1. hexagonal NbZrN2 in P-6m2, +1.2% uniaxial strain along [11-20]: GGA-PBE lattice constant c 5.561 Å, density 7.700 g/cm³, mean distance to the nearest neighbour 2.230 Å, shortest distance from Zr to its first shell of neighbours 2.288 Å, longest distance from Zr to its first shell of neighbours 2.299 Å, mean transverse strain -0.279 %
2. cubic TiCs4Se4 in P-43m: LDA volume 38 Å³ per atom
3. WReS2Te2 in P-6m2: PBE+D3(BJ) volume 20 Å³ per atom
4. monoclinic ordered Cd0.5Zn0.5S in Cm, +3.6% shear strain between [100] and [010]: GGA-PBE hole mass (harmonic mean over directions) 0.407 m_e
5. trigonal ScYO3 in P3m1: PBE+D3(BJ) (remark: without LO-TO splitting) top optical phonon 552 cm⁻¹
6. cubic TaBiBa2O6 in Fm-3m: HSE06+D3(BJ)-ATM calculated smallest direct gap 3.672 eV [expt.: TaBiBa2O6 (R-3): band gap 3.2 eV (film, 40 nm, optical absorption)]
7. tetragonal Hf2ZrSr3O9 in P4/mmm, -1.5% biaxial strain in the (110) plane: r²SCAN calculated band gap 4.0 eV
8. tetragonal PtCo2RuSi8 in P4/mmm: SCAN calculated band gap 0.0 eV
9. rhombohedral La2CCl in R-3m: PBE+D3(BJ) (remark: doubtful: it includes the strain energy of another functional's geometry) energy of formation -1.1 eV per atom
10. monoclinic ordered Sn0.5Si0.5O2 in P2_1: GGA-PBEsol density 3.971 g/cm³, mean distance to the nearest neighbour 1.745 Å, lattice constant a 5.330 Å, lattice constant b 4.237 Å, lattice constant c 7.807 Å, β of the conventional cell 90.08 °
11. rock-salt ZnO in Fm-3m: GGA-PBE energy of formation -1.3 eV per atom [expt.: ZnO (zincite, P63mc): formation enthalpy -83.7 kcal/mol (298 K)]
12. orthorhombic Ga2Ni2TaSc in Pmc2_1: MACE-MPA-0 (machine-learned potential) bulk modulus 137 GPa
13. cubic Rh4NiCoS8 in F-43m: GGA-PBE density of states within about 0.4 eV of the Fermi level 0.614 states/eV per atom, spin polarisation near the Fermi level -0.55 %, largest spin moment on one atom 0.857 μB
14. triclinic ordered ZnSi0.25Ge0.75N2 in P1, +2.4% uniaxial strain along [010]: r²SCAN hole mass (harmonic mean over directions) 0.982 m_e, energy relative to the unstrained cell 4.136 meV/atom, uniaxial stress, positive in tension 4.780 GPa
15. C14 Laves phase Cd2Ca: revPBE volume 26 Å³ per atom
16. ZnInAlO4 in Imma: GGA-PBE hole mass (harmonic mean over directions) 1.541 m_e
17. In2AsP in P3m1, +2% biaxial strain in the (0001) plane: GGA-PBEsol volume 28 Å³ per atom
18. K3Re2OBr10 in I4/mmm: GGA-PBE largest spin moment on one atom 0.961 μB
19. monoclinic Al2Mg3N4 in C2/c, +2.4% uniaxial strain along [100], other dimensions held: LDA mean electron mass 0.27 electron masses
20. rhombohedral ordered Hg0.5Zn0.5S0.5Se0.5 in R3m, +2% biaxial strain in the (0001) plane: AM05 (remark: doubtful: so small a gap may close between the k-points) calculated band gap 0.1 eV
21. rhombohedral NiO in R-3m, +2.4% uniaxial strain along [0001], other dimensions held: revPBE largest spin moment on one atom 1.353 μB [expt.: unstrained NiO (NaCl type, rhombohedrally distorted, R-3m): ordered moment 1.8 μB (for Ni)]
22. tetragonal NbTiSr2O6 in P4/mmm, on the lattice of Sr2HfNbO6: GGA-PBE mean distance to the nearest neighbour 2.203 Å, mean distance from the Ti site to its 6 nearest neighbours 2.055 Å
23. trigonal Co8RhIr in P3m1, -0.75% biaxial strain in the (0001) plane: GGA-PBE lattice constant a 2.568 Å, lattice constant c 20.45 Å, density 10.90 g/cm³, mean distance to the nearest neighbour 2.495 Å, shortest distance from Ir to its first shell of neighbours 2.568 Å, longest distance from Ir to its first shell of neighbours 2.625 Å
24. tetragonal ordered CuIn0.5Ga0.5S2 in I-4, -1.5% biaxial strain in the (001) plane, other dimensions held: GGA-PBE calculated smallest direct gap 0.448 eV